Relaxed structures from a DFT study of Na on Nb's site in Nb2O5 (C2/c)

They can include metastable forms and reference structures, such as a clean host or a free molecule. Learned potentials proposed many of the starting structures, and made any amorphous part.

A periodic cell (NaNb19O50, charge -4), relaxed in r2SCAN with forces of up to 0.39 eV/Å left:
70
Lattice="6.3972 -7.3394 0.0298 -7.8231 -2.4465 5.3619 -4.9713 -7.3394 -5.4214" pbc="T T T"
Nb -0.594 -13.543 -4.076
O -5.494 -7.123 -4.068
Nb -3.537 -11.109 -4.037
Na -3.548 -6.203 -3.974
O -1.759 -15.045 -3.373
O -1.716 -10.161 -3.436
O 2.041 -11.808 -2.886
O -4.244 -9.496 -2.908
O -0.649 -12.537 -2.483
O -7.075 -10.042 -2.544
O -0.714 -7.611 -2.504
O -3.208 -11.832 -2.066
O 3.168 -9.381 -2.002
O -3.22 -6.988 -1.858
O -6.053 -12.591 -1.425
Nb -1.461 -11.072 -1.397
Nb 2.085 -10.948 -1.37
Nb -7.812 -8.493 -1.393
Nb -4.229 -8.521 -1.372
Nb -1.491 -6.061 -1.363
Nb -4.366 -13.591 -1.281
O 0.306 -10.206 -1.349
O -6.03 -7.789 -1.327
Nb 2.122 -6.053 -1.337
O 0.352 -5.364 -1.32
O -8.794 -11.918 -0.8
O -2.412 -14.291 -0.686
O -2.446 -9.426 -0.69
O 3.94 -6.968 -0.687
O -2.466 -4.508 -0.691
O -5.035 -14.996 -0.472
O -4.96 -10.054 -0.189
O 1.446 -7.661 -0.235
O -4.977 -5.152 -0.192
O 1.428 -2.746 -0.162
O -7.777 -9.487 0.135
O -7.786 -14.412 0.152
O -1.4 -11.923 0.206
O -1.394 -7.045 0.197
O -1.432 -2.186 0.154
O -10.221 -10.294 0.529
O -3.958 -12.599 0.667
O -3.955 -7.687 0.717
O 2.411 -5.27 0.657
O -3.938 -2.777 0.738
O -6.76 -11.761 1.25
Nb -5.008 -11.061 1.335
Nb -8.61 -11.013 1.302
Nb -2.132 -8.624 1.298
O -6.755 -6.873 1.333
Nb -8.577 -6.175 1.325
O -0.381 -4.41 1.317
Nb -2.177 -3.697 1.348
O -0.345 -9.326 1.377
Nb 1.432 -8.528 1.377
Nb -4.993 -6.131 1.352
O -3.162 -10.134 1.994
O -3.14 -5.264 1.984
O -9.44 -7.645 2.064
O 0.741 -6.977 2.406
O -5.699 -9.504 2.48
O -5.639 -4.639 2.541
O -2.131 -7.614 2.836
O -8.523 -5.12 2.835
O -4.649 -6.993 3.368
O -4.65 -2.077 3.376
Nb -2.858 -10.961 4.033
O -1.074 -10.233 4.013
Nb -2.802 -6.083 4.031
Nb -5.689 -3.587 4.105

A periodic cell (NaNb19O50, charge -2), relaxed in r2SCAN with forces of up to 0.60 eV/Å left:
70
Lattice="6.3972 -7.3394 0.0298 -7.8231 -2.4465 5.3619 -4.9713 -7.3394 -5.4214" pbc="T T T"
O -5.579 -7.184 -4.165
Nb -0.636 -13.531 -4.1
Nb -3.519 -11.063 -4.068
Na -3.642 -6.373 -4.006
O -1.792 -15.042 -3.368
O -1.699 -10.153 -3.414
O 2.875 -11.792 -2.873
O -4.231 -9.512 -2.893
O -0.766 -7.485 -2.619
O -0.588 -12.567 -2.481
O -7.098 -10.022 -2.548
O -3.143 -11.868 -2.056
O 3.166 -9.324 -1.948
O -3.229 -7.013 -1.834
Nb -1.48 -11.075 -1.467
O 0.443 -10.36 -1.516
O -6.072 -12.592 -1.426
Nb -7.805 -8.468 -1.407
O 0.284 -5.341 -1.405
Nb -4.24 -8.55 -1.343
O -6.023 -7.779 -1.336
Nb -1.514 -6.134 -1.281
Nb 2.066 -6.024 -1.345
Nb -4.403 -13.598 -1.214
Nb 2.206 -10.879 -1.186
O -8.806 -11.926 -0.817
O -2.39 -9.445 -0.698
O 3.893 -6.948 -0.696
O -2.456 -14.322 -0.631
O -2.428 -4.556 -0.573
O -5.092 -14.994 -0.426
O -4.949 -10.06 -0.171
O 1.4 -7.638 -0.238
O -4.958 -5.207 -0.243
O 1.416 -2.758 -0.197
O -7.756 -9.505 0.1
O -7.798 -14.396 0.172
O -1.395 -11.892 0.225
O -1.434 -2.22 0.172
O -1.358 -7.078 0.251
O -10.225 -10.316 0.48
O -3.955 -12.552 0.636
O 2.391 -5.265 0.648
O -3.943 -2.8 0.625
O -3.944 -7.719 0.729
Nb -8.608 -10.991 1.235
O -6.76 -11.788 1.267
Nb -2.135 -8.683 1.338
O -6.825 -6.885 1.326
Nb -5.001 -6.165 1.326
Nb -8.537 -5.992 1.286
Nb -5.039 -11.038 1.377
O -0.334 -9.364 1.361
Nb 1.387 -8.449 1.406
O -0.343 -4.437 1.372
Nb -2.115 -3.742 1.386
O -3.162 -10.159 2.03
O -3.168 -5.275 1.979
O -9.959 -7.346 2.217
O 0.692 -6.979 2.431
O -5.726 -9.482 2.47
O -5.655 -4.66 2.481
O -2.135 -7.639 2.849
O -8.522 -5.089 2.857
O -4.653 -2.085 3.335
O -4.674 -6.996 3.356
O -1.057 -10.23 3.999
Nb -2.816 -6.104 4.022
Nb -5.674 -3.594 4.033
Nb -2.85 -10.909 4.112

A periodic cell (NaNb19O50), relaxed in r2SCAN with forces of up to 0.53 eV/Å left:
70
Lattice="6.3972 -7.3394 0.0298 -7.8231 -2.4465 5.3619 -4.9713 -7.3394 -5.4214" pbc="T T T"
O 1.048 -14.271 -4.446
Nb -0.786 -13.441 -4.068
Nb -3.557 -10.953 -4.118
Na -3.35 -6.129 -3.923
O -1.726 -15 -3.373
O -1.706 -10.155 -3.411
O -4.201 -9.428 -2.97
O 2.022 -11.823 -2.934
O -0.661 -12.502 -2.509
O -7.093 -10.047 -2.499
O -0.698 -7.585 -2.474
O -3.204 -11.798 -2.105
O 3.161 -9.432 -2.016
O -3.197 -6.96 -1.841
Nb -4.075 -13.264 -1.379
Nb 2.15 -11.089 -1.366
Nb -1.317 -10.886 -1.386
Nb -7.772 -8.503 -1.367
Nb -4.212 -8.469 -1.385
O -6.018 -7.73 -1.449
Nb 2.139 -6.072 -1.359
O -5.941 -12.828 -1.256
O 0.413 -10.161 -1.279
Nb -1.414 -6.068 -1.304
O 0.392 -5.331 -1.25
O -8.766 -11.882 -0.828
O -2.421 -9.402 -0.713
O 3.929 -6.968 -0.704
O -2.44 -4.499 -0.651
O -2.567 -14.376 -0.604
O -6.178 -16.291 -0.354
O -4.96 -10.069 -0.269
O 1.388 -2.736 -0.281
O -4.97 -5.205 -0.211
O 1.445 -7.596 -0.141
O -1.441 -11.943 0.092
O -7.842 -14.36 0.175
O -7.733 -9.448 0.171
O -1.445 -2.16 0.184
O -1.385 -7.048 0.253
O -10.205 -10.287 0.535
O -3.972 -12.636 0.681
O -3.957 -7.72 0.698
O 2.47 -5.231 0.715
O -3.929 -2.774 0.76
O -6.773 -11.748 1.233
Nb -8.6 -10.97 1.322
Nb -5.035 -11.035 1.275
Nb -2.141 -8.629 1.325
O -6.745 -6.853 1.301
O -0.357 -9.361 1.403
Nb 1.418 -8.6 1.382
Nb -4.966 -6.173 1.353
Nb -8.531 -6.096 1.381
O -0.341 -4.389 1.401
Nb -2.158 -3.703 1.375
O -3.191 -10.134 1.967
O -3.112 -5.269 1.999
O -9.381 -7.532 2.169
O -5.721 -9.523 2.471
O -5.616 -4.596 2.487
O 0.728 -7.093 2.639
O -8.352 -4.958 2.848
O -2.124 -7.646 2.882
O -4.645 -6.986 3.367
O -4.629 -2.05 3.39
Nb -3.032 -11.049 4.011
Nb -2.774 -6.128 4.02
Nb -5.508 -3.643 4.064
O -1.084 -10.093 4.21

A periodic cell (NaNb19O50, charge +2), relaxed in r2SCAN with forces of up to 0.96 eV/Å left:
70
Lattice="6.3972 -7.3394 0.0298 -7.8231 -2.4465 5.3619 -4.9713 -7.3394 -5.4214" pbc="T T T"
Nb -3.424 -10.971 -4.18
O -5.484 -6.98 -4.098
Nb -0.768 -13.695 -4.012
Na -3.418 -6.38 -4.034
O -1.669 -10.212 -3.425
O -1.793 -15.146 -3.317
O 1.592 -12.022 -3.186
O -4.174 -9.442 -3.037
O -0.788 -12.565 -2.503
O -7.058 -10.099 -2.53
O -0.737 -7.632 -2.497
O -3.234 -11.805 -2.094
O 3.19 -9.489 -2.033
O -3.235 -6.972 -1.855
Nb -1.333 -10.989 -1.377
O 0.46 -10.259 -1.415
Nb -7.795 -8.569 -1.362
Nb -4.217 -8.53 -1.44
O -6.044 -7.831 -1.37
Nb -1.456 -6.105 -1.381
Nb -4.101 -13.234 -1.337
O -5.998 -12.867 -1.304
Nb 2.144 -6.046 -1.332
O 0.37 -5.38 -1.332
Nb 2.241 -10.796 -1.01
O -8.723 -12.053 -0.78
O -2.427 -9.455 -0.752
O 3.99 -6.943 -0.683
O -2.419 -4.496 -0.67
O -2.627 -14.436 -0.644
O -4.951 -5.22 -0.356
O 1.385 -2.827 -0.37
O -4.925 -10.109 -0.269
O 1.476 -7.58 -0.101
O -1.49 -11.993 0.121
O -1.405 -2.114 0.148
O -7.748 -9.531 0.172
O -1.39 -7.047 0.232
O -7.494 -14.391 0.35
O -10.176 -10.413 0.431
O 2.565 -5.185 0.613
O -4.022 -12.682 0.664
O -3.953 -7.734 0.687
O -3.965 -2.78 0.697
O -6.382 -13.943 0.989
O -6.797 -6.918 1.232
Nb -5.064 -6.179 1.217
O -6.725 -11.744 1.284
Nb -8.563 -11.025 1.297
Nb -4.974 -10.979 1.325
O -0.381 -9.404 1.273
Nb -2.154 -8.573 1.267
Nb -1.914 -3.605 1.275
Nb -8.602 -6.189 1.373
O -0.24 -4.443 1.392
Nb 1.284 -8.499 1.471
O -3.015 -5.258 1.883
O -3.157 -10.174 1.997
O -9.534 -7.622 2.109
O -5.532 -4.678 2.407
O -5.695 -9.534 2.501
O 0.64 -7.104 2.65
O -8.468 -5.104 2.845
O -2.095 -7.765 2.923
O -4.594 -7.016 3.294
O -4.633 -2.145 3.338
Nb -2.821 -5.989 3.622
Nb -2.758 -10.87 3.949
O -0.992 -10.194 4.021
Nb -5.633 -3.666 4.007

A periodic cell (NaNb19O50, charge +4), relaxed in r2SCAN with forces of up to 1.09 eV/Å left:
70
Lattice="6.3972 -7.3394 0.0298 -7.8231 -2.4465 5.3619 -4.9713 -7.3394 -5.4214" pbc="T T T"
Nb -0.688 -13.8 -4.286
Nb -3.393 -11.005 -4.175
O -5.463 -7.086 -4.223
Na -3.542 -6.145 -4.058
O -1.635 -10.208 -3.394
O -1.747 -14.988 -3.266
O -4.131 -9.523 -2.934
O 1.246 -12.155 -2.691
O -0.061 -12.407 -2.621
O -7.043 -10.056 -2.571
O -0.758 -7.637 -2.506
O -2.976 -11.955 -2.193
O 3.192 -9.559 -2.057
O -3.251 -6.962 -1.862
Nb -4.081 -13.223 -1.378
O -5.997 -12.807 -1.384
Nb -7.784 -8.607 -1.352
Nb -4.267 -8.503 -1.424
O -6.063 -7.782 -1.406
Nb -1.509 -6.084 -1.422
Nb 2.083 -6.062 -1.371
O 0.349 -5.376 -1.355
Nb -1.377 -10.796 -1.341
O 0.421 -10.131 -1.291
Nb 2.188 -10.787 -0.985
O -8.778 -11.957 -0.806
O 3.984 -7.004 -0.766
O -2.426 -9.386 -0.657
O -2.447 -4.504 -0.655
O -2.645 -14.477 -0.635
O -4.91 -10.129 -0.262
O 1.417 -2.747 -0.31
O -4.958 -5.187 -0.247
O 1.487 -7.525 -0.06
O -1.45 -12.029 -0.004
O -1.358 -2.177 0.121
O -7.6 -9.648 0.158
O -1.389 -6.973 0.27
O -7.64 -14.078 0.459
O -10.236 -10.279 0.505
O 2.622 -5.165 0.546
O -4.026 -12.685 0.612
O -3.961 -7.741 0.698
O -3.938 -2.736 0.723
O -6.542 -13.54 0.974
Nb -8.695 -10.941 1.239
O -6.809 -6.98 1.213
O -6.726 -12.131 1.263
O -0.377 -9.357 1.309
Nb -2.102 -8.436 1.304
Nb -8.587 -6.217 1.28
Nb -5.078 -6.219 1.265
Nb -1.904 -3.646 1.275
Nb -4.828 -10.93 1.358
O -0.207 -4.455 1.419
Nb 1.314 -8.504 1.482
O -3.047 -5.248 1.907
O -3.157 -10.165 1.962
O -9.545 -7.581 2.115
O -5.602 -4.663 2.414
O -5.809 -9.663 2.491
O 0.617 -7.136 2.688
O -8.434 -5.087 2.747
O -2.136 -7.738 3.011
O -4.635 -7.018 3.287
O -4.594 -2.122 3.346
Nb -2.836 -5.947 3.653
Nb -2.691 -10.986 3.923
O -0.994 -10.182 3.987
Nb -5.639 -3.659 3.968

A periodic cell (NaNb19O50, charge -1, atomic moments summing to 0.8 μB), relaxed in r2SCAN with forces of up to 0.71 eV/Å left:
70
Lattice="6.3972 -7.3394 0.0298 -7.8231 -2.4465 5.3619 -4.9713 -7.3394 -5.4214" pbc="T T T"
O 1.062 -13.988 -4.429
Nb -3.572 -10.93 -4.089
Nb -0.873 -13.399 -4.049
Na -3.294 -6.207 -3.847
O -1.709 -15.017 -3.389
O -1.715 -10.168 -3.393
O -4.214 -9.409 -2.957
O 2.079 -11.819 -2.937
O -0.698 -12.516 -2.467
O -7.078 -10.06 -2.505
O -0.722 -7.626 -2.495
O -3.23 -11.799 -2.072
O 3.195 -9.405 -2.02
O -3.204 -6.973 -1.795
Nb -4.103 -13.283 -1.387
Nb 2.208 -11.031 -1.392
Nb -7.783 -8.539 -1.383
O -6.026 -7.752 -1.438
Nb 2.158 -6.094 -1.377
Nb -1.319 -10.891 -1.349
O 0.421 -10.19 -1.293
Nb -4.224 -8.477 -1.339
Nb -1.393 -6.087 -1.309
O 0.402 -5.355 -1.265
O -5.96 -12.868 -1.237
O -8.752 -11.856 -0.844
O -2.422 -9.407 -0.709
O 3.933 -6.956 -0.696
O -2.401 -4.497 -0.674
O -2.576 -14.401 -0.638
O 1.433 -2.773 -0.277
O -4.938 -10.087 -0.231
O 1.451 -7.614 -0.168
O -4.93 -5.183 -0.227
O -6.121 -15.808 -0.087
O -1.439 -11.951 0.122
O -8.001 -14.262 0.229
O -7.748 -9.459 0.171
O -1.395 -2.126 0.198
O -1.373 -7.053 0.252
O -10.219 -10.328 0.501
O -3.974 -12.679 0.667
O -3.947 -7.722 0.712
O 2.396 -5.251 0.741
O -3.911 -2.775 0.746
O -6.762 -11.751 1.249
Nb -5.002 -11.078 1.31
Nb -8.601 -11.009 1.292
O -0.351 -9.348 1.341
Nb -2.153 -8.611 1.35
O -6.722 -6.873 1.273
Nb -4.971 -6.125 1.34
Nb 1.413 -8.608 1.363
Nb -8.536 -6.172 1.351
O -0.343 -4.393 1.402
Nb -2.155 -3.699 1.352
O -3.179 -10.149 1.969
O -3.086 -5.266 1.983
O -9.345 -7.642 2.13
O -5.724 -9.527 2.454
O -5.599 -4.626 2.481
O 0.733 -7.1 2.607
O -8.495 -5.119 2.844
O -2.135 -7.644 2.891
O -4.643 -6.995 3.361
O -4.632 -2.054 3.367
O -1.06 -10.299 3.927
Nb -2.882 -10.976 4.024
Nb -2.839 -6.09 4.048
Nb -5.654 -3.577 4.037

A periodic cell (NaNb19O50, charge +1, atomic moments summing to 0.9 μB), relaxed in r2SCAN with forces of up to 0.44 eV/Å left:
70
Lattice="6.3972 -7.3394 0.0298 -7.8231 -2.4465 5.3619 -4.9713 -7.3394 -5.4214" pbc="T T T"
O -5.329 -7.05 -4.555
Nb -0.909 -13.369 -4.079
Nb -3.613 -10.858 -4.091
Na -3.283 -6.064 -3.943
O -1.708 -14.998 -3.381
O -1.707 -10.139 -3.412
O -4.225 -9.368 -2.976
O 1.985 -11.87 -2.937
O -0.69 -12.503 -2.508
O -7.099 -10.045 -2.496
O -0.693 -7.577 -2.438
O -3.21 -11.768 -2.118
O 3.119 -9.46 -2.023
O -3.196 -6.933 -1.852
Nb -4.052 -13.249 -1.392
Nb 2.117 -11.142 -1.362
Nb -1.334 -10.858 -1.386
Nb -7.769 -8.5 -1.371
Nb -4.22 -8.412 -1.359
O -6.022 -7.708 -1.444
Nb 2.14 -6.094 -1.375
O -5.928 -12.828 -1.262
O 0.408 -10.17 -1.286
Nb -1.395 -6.052 -1.28
O 0.406 -5.323 -1.244
O -8.718 -11.905 -0.816
O -2.429 -9.378 -0.711
O 3.944 -6.973 -0.703
O -2.57 -14.371 -0.602
O -2.451 -4.499 -0.648
O -6.128 -16.401 -0.274
O -4.965 -10.067 -0.301
O 1.363 -2.692 -0.292
O -4.988 -5.233 -0.206
O 1.457 -7.592 -0.136
O -1.452 -11.934 0.076
O -7.752 -14.428 0.168
O -7.743 -9.436 0.175
O -1.45 -2.171 0.178
O -1.398 -7.036 0.275
O -10.203 -10.286 0.545
O -3.977 -12.638 0.673
O -3.959 -7.722 0.701
O 2.442 -5.191 0.726
O -3.939 -2.784 0.768
O -6.778 -11.74 1.235
Nb -5.042 -11.03 1.236
Nb -2.143 -8.647 1.308
O -6.746 -6.857 1.314
Nb -8.59 -10.948 1.354
O -0.364 -9.365 1.381
Nb 1.411 -8.604 1.385
Nb -4.976 -6.175 1.379
Nb -8.524 -6.082 1.376
O -0.347 -4.375 1.401
Nb -2.177 -3.702 1.378
O -3.201 -10.136 1.96
O -3.099 -5.286 2.019
O -9.359 -7.509 2.188
O -5.719 -9.524 2.451
O -5.617 -4.593 2.467
O 0.738 -7.094 2.638
O -8.352 -4.932 2.839
O -2.087 -7.694 2.91
O -4.631 -6.995 3.384
O -4.635 -2.048 3.389
Nb -3.103 -11.106 3.987
Nb -2.721 -6.192 3.997
Nb -5.383 -3.706 4.074
O -1.077 -10.054 4.207

A periodic cell (NaNb19O50, charge +3, atomic moments summing to 0.9 μB), relaxed in r2SCAN with forces of up to 0.61 eV/Å left:
70
Lattice="6.3972 -7.3394 0.0298 -7.8231 -2.4465 5.3619 -4.9713 -7.3394 -5.4214" pbc="T T T"
Nb -0.641 -13.706 -4.226
Nb -3.418 -11.006 -4.174
O -5.46 -7.097 -4.224
Na -3.555 -6.126 -4.036
O -1.638 -10.212 -3.409
O -1.743 -14.946 -3.282
O -4.139 -9.532 -2.926
O 1.281 -12.21 -2.564
O -7.059 -10.036 -2.596
O -0.076 -12.43 -2.536
O -0.734 -7.63 -2.527
O -2.975 -11.969 -2.203
O 3.185 -9.556 -2.057
O -3.233 -6.979 -1.866
Nb -4.08 -13.239 -1.393
O -5.98 -12.776 -1.436
Nb -1.361 -10.827 -1.356
Nb -7.781 -8.583 -1.367
Nb -4.254 -8.506 -1.415
O -6.048 -7.784 -1.397
Nb -1.491 -6.096 -1.423
O 0.415 -10.121 -1.284
Nb 2.095 -6.069 -1.348
O 0.357 -5.374 -1.348
Nb 2.172 -10.846 -1.066
O -8.779 -11.934 -0.826
O -2.418 -9.408 -0.676
O 3.991 -6.967 -0.729
O -2.455 -4.521 -0.673
O -2.641 -14.473 -0.631
O -4.917 -10.12 -0.259
O 1.413 -2.736 -0.301
O -4.964 -5.176 -0.158
O 1.482 -7.546 -0.082
O -1.459 -12.024 0.013
O -7.617 -9.617 0.143
O -1.38 -2.185 0.104
O -7.607 -14.102 0.347
O -1.39 -7 0.251
O -10.228 -10.278 0.509
O -4.023 -12.675 0.608
O 2.579 -5.177 0.56
O -3.955 -7.751 0.697
O -3.956 -2.765 0.686
O -6.516 -13.514 0.904
O -6.74 -12.075 1.201
Nb -8.671 -10.958 1.23
O -6.813 -6.974 1.242
Nb -4.867 -10.951 1.347
O -0.36 -9.356 1.315
Nb -2.106 -8.472 1.299
Nb -8.586 -6.2 1.299
Nb -5.068 -6.235 1.314
Nb -1.955 -3.658 1.266
O -0.238 -4.44 1.395
Nb 1.349 -8.534 1.457
O -3.056 -5.255 1.92
O -3.17 -10.169 1.961
O -9.548 -7.577 2.118
O -5.791 -9.65 2.499
O -5.621 -4.67 2.451
O 0.634 -7.149 2.679
O -8.448 -5.076 2.759
O -2.123 -7.732 2.981
O -4.617 -7.022 3.316
O -4.589 -2.115 3.336
Nb -2.82 -5.957 3.696
Nb -2.724 -10.955 3.941
O -1.01 -10.177 3.993
Nb -5.645 -3.638 3.982

A periodic cell (NaNb19O50, charge +1, atomic moments summing to 0.9 μB), relaxed in r2SCAN with forces of up to 1.17 eV/Å left:
70
Lattice="6.3972 -7.3394 0.0298 -7.8231 -2.4465 5.3619 -4.9713 -7.3394 -5.4214" pbc="T T T"
Nb -3.439 -10.982 -4.185
O -5.495 -7.097 -4.074
Nb -0.686 -13.68 -4.03
Na -3.465 -6.361 -4.025
O -1.691 -10.196 -3.433
O -1.806 -15.105 -3.329
O 1.706 -11.983 -3.149
O -4.19 -9.463 -3.017
O -7.065 -10.077 -2.561
O -0.76 -12.56 -2.489
O -0.725 -7.626 -2.508
O -3.248 -11.809 -2.103
O 3.181 -9.485 -2.036
O -3.228 -6.983 -1.852
Nb -1.328 -11.02 -1.401
O 0.438 -10.226 -1.392
Nb -7.783 -8.549 -1.39
Nb -4.206 -8.544 -1.432
O -6.033 -7.827 -1.355
Nb -1.46 -6.11 -1.384
Nb -4.101 -13.24 -1.342
O -5.999 -12.841 -1.298
Nb 2.132 -6.044 -1.324
O 0.362 -5.367 -1.329
Nb 2.209 -10.821 -1.071
O -8.745 -12.023 -0.795
O -2.617 -14.422 -0.655
O -2.43 -9.465 -0.745
O 3.983 -6.947 -0.676
O -2.442 -4.515 -0.682
O 1.378 -2.813 -0.364
O -4.938 -10.099 -0.258
O -4.956 -5.222 -0.334
O 1.458 -7.573 -0.111
O -1.48 -11.989 0.122
O -7.773 -9.519 0.14
O -1.419 -2.159 0.123
O -1.387 -7.053 0.223
O -7.491 -14.39 0.345
O -10.196 -10.381 0.433
O 2.548 -5.184 0.62
O -4.005 -12.667 0.659
O -3.943 -7.73 0.7
O -3.977 -2.785 0.657
O -6.267 -14.007 0.944
O -6.781 -6.91 1.249
Nb -5.04 -6.178 1.244
O -6.74 -11.704 1.273
Nb -8.575 -11.015 1.285
Nb -4.991 -10.989 1.327
O -0.365 -9.399 1.294
Nb -2.145 -8.599 1.268
Nb -1.958 -3.643 1.275
Nb -8.593 -6.19 1.367
O -0.264 -4.446 1.384
Nb 1.316 -8.498 1.461
O -3.023 -5.276 1.931
O -3.157 -10.172 2.003
O -9.519 -7.63 2.093
O -5.541 -4.669 2.418
O -5.679 -9.519 2.508
O 0.626 -7.102 2.65
O -8.474 -5.106 2.838
O -2.092 -7.755 2.909
O -4.597 -7.013 3.326
O -4.63 -2.137 3.322
Nb -2.814 -6.019 3.707
Nb -2.767 -10.881 3.968
O -1.006 -10.192 4.018
Nb -5.637 -3.645 4.012

A periodic cell (NaNb19O50, charge +1, atomic moments summing to 0.9 μB), relaxed in r2SCAN with forces of up to 0.33 eV/Å left:
70
Lattice="6.3972 -7.3394 0.0298 -7.8231 -2.4465 5.3619 -4.9713 -7.3394 -5.4214" pbc="T T T"
Nb -0.635 -13.837 -4.282
Nb -3.4 -10.999 -4.154
O -5.442 -7.195 -4.126
Na -3.572 -6.058 -4.134
O -1.615 -10.202 -3.39
O -1.816 -14.958 -3.264
O -4.145 -9.558 -2.884
O 1.319 -12.125 -2.671
O 0.005 -12.36 -2.62
O -7.041 -9.994 -2.588
O -0.713 -7.624 -2.473
O -2.946 -11.957 -2.185
O 3.177 -9.579 -2.088
O -3.247 -6.97 -1.898
O -5.869 -12.425 -1.623
Nb -4.137 -13.149 -1.384
Nb -7.806 -8.543 -1.378
Nb -4.281 -8.471 -1.404
O -6.065 -7.731 -1.402
Nb -1.483 -6.117 -1.354
O 0.346 -5.362 -1.357
Nb -1.354 -10.806 -1.344
O 0.431 -10.115 -1.255
Nb 2.115 -6.01 -1.332
Nb 2.19 -10.818 -0.994
O -8.715 -11.937 -0.781
O -2.423 -9.401 -0.686
O 3.948 -7.087 -0.715
O -2.615 -14.426 -0.634
O -2.465 -4.528 -0.642
O 1.438 -2.765 -0.302
O -4.929 -10.05 -0.212
O -4.942 -5.165 -0.156
O 1.43 -7.528 -0.057
O -6.465 -14.174 0.031
O -1.422 -12.018 0.002
O -1.426 -2.243 0.088
O -7.847 -14.506 0.183
O -7.718 -9.478 0.18
O -1.414 -7.037 0.235
O -10.208 -10.299 0.518
O -4.022 -12.668 0.593
O 2.534 -5.211 0.622
O -3.953 -7.717 0.694
O -3.965 -2.731 0.726
O -6.758 -11.769 1.254
Nb -8.577 -10.965 1.294
Nb -5.042 -11.017 1.336
O -0.399 -9.341 1.33
O -6.747 -6.913 1.293
Nb -8.562 -6.263 1.258
O -0.217 -4.426 1.314
Nb -2.21 -8.576 1.352
Nb -4.991 -6.149 1.4
Nb -1.975 -3.732 1.351
Nb 1.287 -8.478 1.492
O -3.169 -10.167 2.003
O -3.03 -5.263 2.02
O -9.532 -7.59 2.096
O -5.696 -9.564 2.541
O -5.585 -4.624 2.497
O 0.587 -7.145 2.744
O -8.426 -5.106 2.727
O -2.126 -7.654 2.92
O -4.6 -6.992 3.362
O -4.605 -2.105 3.362
Nb -2.728 -11.061 3.91
O -1.024 -10.198 4.033
Nb -2.657 -5.997 3.966
Nb -5.641 -3.597 4.07
